Computed values

Compound, Space group, Case, Functional, Computed direct band gap [eV], experiment
TlGaS2, P3m1, -, r2SCAN+D3(BJ), 0.775, "TlGaS2 (monoclinic, C2/c): smallest direct gap = 2.62 eV (single crystal, low temperature, exciton peak plus estimated exciton binding energy, exciton absorption)"
BiAlO3, R-3c, -, r²SCAN, 3.085, -
layered perovskite Li₂La₂Ti₃O₁₀, -, under 8 GPa, PBEsol+U, 2.694, Li2La2Ti3O10 (I4/mmm) at ambient pressure: band gap = 3.64 eV (powder)
SiGe, "P3m1, No. 156", under 1 GPa, GGA-PBE, 0.413, -
BaSrZr2O6, Amm2, -, r²SCAN, 4.082, -
cubic BaTiO₃, "Pm3̄m, No. 221", -, DFT-LDA, 1.838, "band gap = 3.41 eV (thermal gap from high-temperature equilibrium conductivity (above 600 C), conductivity minimum vs PO2)"
trigonal Se, "P3₂21, No. 154", -, r2SCAN+D3(BJ), 1.246, smallest direct gap = 1.95 eV (at an unstated temperature)
GaS, -, "atomically thin sheet, at the lattice parameters of GaSe", WC, 1.374, -
Y₂GeMoS₈, "I4̄m2, No. 119", ε_biax = -1% in the (001) plane, GLLB-SC, 1.688, -
Sn₂Ge₅Si₅, "P3m1, No. 156", -, HSE, 0.469, -
Ba₂ZrTiO₆, "Fm3̄m, No. 225", -, HSEsol, 3.793, -
Cd₃Se₃O₁₀, "P2₁, No. 4", ε_biax = -3% in the (010) plane, PBE0@PBE, 5.752, "unstrained Cd3Se3O10 (P21): band gap = 4.39 eV (298 K, UV-vis diffuse reflectance)"
AlYO₃, "P3m1, No. 156", -, HSE, 4.421, -
GeBi₂Se₄, -, atomically thin sheet, HSE, 0.761, -
fergusonite LuTaO₄, "C2/c, No. 15", ε_biax = -1.5% in the (010) plane, HSE06@PBE, 6.115, -
wurtzite CdSe, P63mc, -, HSE06@PBE, 1.304, band gap = 1.7 eV (300 K)